HfV10Zr (space group C2/m), (001)-plane biaxial strain: +1.6%, cell clamped out of plane by r²SCAN -> lowest zone-center optical phonon frequency (negative if imaginary) -122.9 cm^-1
AuCuPtZn (space group Pmmm) by GGA-PBEsol -> crystal density 15.35 g/cm³, avg. NN distance r_NN 2.659 angstrom, lattice constant a 3.630 angstrom, b-axis length 3.886 angstrom, c 3.994 angstrom, average distance from the Pt site to its 12 nearest neighbors 2.715 angstrom
cubic perovskite potassium trifluoromagnesate by GGA-PBEsol -> Voigt–Reuss–Hill shear modulus 46.99 GPa, polycrystalline Young's modulus (Hill) 116.0 GPa, C11 138.9 GPa, C12 39.66 GPa, C44 45.32 GPa, frequency of the highest optical mode at Γ in the computed cell 496.6 cm^-1; vs experiment: shear modulus 48.8 GPa, C11 138 GPa, C12 43.6 GPa, C44 49.83 GPa
barium trisulfide (space group Aea2) by DD-PBE0+SOC -> calculated band gap 2.65 eV; vs experiment: BaS3 (P-421m): band gap 2.6 eV (film, 295 K, optical transmission)
CMgTi3 (space group Pm-3m) by TM -> atomic volume 15.2 Å3/atom
Hf2ZrS4Se2 (space group P3m1) by MACE-MPA-0+D3(BJ) (machine-learned potential) -> C44 8.25 GPa, VRH Poisson's ratio 0.247
Ir2PtZn4 (space group Cmmm) by HSE (remark: doubtful: it includes the strain energy of another functional's geometry) -> ΔE_f -0.36 eV atom⁻¹
Ta4Cr3 (space group P6/mmm), +3.6% uniaxial strain along [0001], other dimensions held by PET-OMat-S (machine-learned potential) -> ΔE vs. the undeformed cell 21.44 meV per atom, σ_uniaxial (tensile > 0) 11.31 GPa
Au3Hf2Mg (space group P4/mmm), pressure: 10 GPa by r²SCAN -> relative change in volume ΔV/V_0 -6.956 %
RbGaPH (space group P63mc), on the lattice of RbAlPH by M05-2X -> calculated band gap 4.75 eV
Hf2Ti2O (space group P4/mmm), -1% uniaxial strain along [110] by PET-OMAD-S (machine-learned potential) -> atomic volume 15.6 Å3/atom
PdSb3Ti2 (space group P-4m2) by PET-OMAD-S (machine-learned potential) (remark: without LO-TO splitting) -> maximum zone-center phonon frequency (no LO-TO splitting) 233 cm^-1
GeO4Si (space group P2221), in the SnSiO4 lattice by DD-PBE0 -> calculated smallest direct gap 8.616 eV
HgO6Ti2Zn (space group R3), uniaxially strained by +2.4% along [0001] by SCAN+rVV10 -> calculated smallest direct gap 2.783 eV
Ti2WCu (space group P4/mmm), on the lattice of Ti2WAl by r²SCAN -> ρ_ab (phonon-limited, 300 K) 37.68 micro-ohm cm, c-axis resistivity due to electron-phonon scattering at 300 K 38.20 micro-ohm cm, total EPC strength λ 0.692, electron mean free path at 300 K 2.708 nm
AgBa2Cd3 (space group R-3m) by HSE03+SOC -> calculated band gap 0.00 eV
N4Ti5Zr3 (space group Imm2) by LDA (remark: doubtful: it includes the strain energy of another functional's geometry) -> E_mix (ref. Zr2N and Ti2N, both P42/mnm) 44.60 meV per atom
Cd2Mg2SSe3 (space group P3m1), under biaxial strain of +1% in the (11-20) plane by GGA-PBEsol (remark: doubtful) -> ε_∞ (isotropic average) 5.755, zero-frequency electronic refractive index (directional average) 2.399
GaLiSTe (space group Cc) by HSE (remark: doubtful) -> hole effective mass m_h* harmonically averaged over directions 0.550 m_0
Ge2Hf2NbTa (space group Immm) by GGA-PBEsol -> calculated band gap 0.00 eV
Cd2GaNaSSe3 (space group Cm) by r²SCAN -> crystal density 4.537 g/cm³, avg. NN distance r_NN 2.454 angstrom, lattice constant a 8.920 angstrom, b-axis length 8.835 angstrom, c 6.982 angstrom, interaxial angle β in the conventional cell 128.7 °
CdF6Na3 (space group R3) by r²SCAN (remark: without LO-TO splitting) -> maximum zone-center phonon frequency (no LO-TO splitting) 398 cm^-1
Ba3GaO5 (space group I4/mcm) by GGA-PBEsol -> ΔE_f -2.36 eV atom⁻¹
CrN3TiW (space group P3m1) by r²SCAN -> density of states within about 0.2 eV of the Fermi energy 0.402 states/eV per atom